Computed values

low-cristobalite AlPO₄ (space group C222₁) by DFT (r2SCAN) => formation energy from the elements -2.85 eV/atom [lab value: AlPO4 (P3221): formation enthalpy -1734 kJ/mol (298.15 K, HF solution calorimetry of Juza et al.)]
ThK₂O₃ (space group C2/m) by DFT (PBE) => volume 19.1 Å^3/atom
Na₃ScO₂N₆ (space group C2/m) by DFT (r2SCAN) => volume 12.1 Å^3/atom
ReMoN (space group P6₃mc) by DFT (r2SCAN) => ρ 14.08 g/cm^3, cohesive energy 6.27 eV/atom, total density of states (TDOS) at EF 0.27 per eV per atom
OsBaCs₂O₆ (space group Fm-3m) by DFT (r2SCAN) => total magnetic moment per atom 0.00 μB/atom
RuMnAs (space group Pnma) by DFT (r2SCAN) => volume 15.0 Å^3/atom [lab value: RuMnAs (P-62m): volume 14.76 Å³/atom (diffraction)]
CoRbO₂ (space group I-42d), transition: Néel by r2SCAN+U fit to orders => paramagnetic Curie temperature θp by total-energy mapping of magnetic orders -1448 K, width of the magnon spectrum from mapping the energies of magnetic orders onto a spin model 150 meV, spin-wave velocity (total-energy mapping) 47.4 km/s
Ba6Pb2AsH (space group Fm-3m) by r2SCAN+rVV10 => volume 39.6 Å^3/atom